According to LAK, Mg$_6$IrRh$_2$ (P$\bar{3}$m1) has a formation energy of -0.39 eV/atom.
At the PBEsol level, Ba4SSe3 (P4/mmm) shows a formation energy of -2.08 eV/atom.
According to HSE06, MgNb$_2$O$_6$ (C2/m) has a formation energy of -2.77 eV/atom. As measured, MgNb2O6 (Pbcn) has a formation enthalpy of -2.966 eV/atom (powder, DSC heat of reaction of MgO with Nb2O5).
At the HSE06 level, Zn2SiO4 (Cmc21) shows a formation energy of -1.91 eV/atom. In the lab, Zn2SiO4 (R-3) shows a formation enthalpy of -1636.7 kJ/mol (298 K).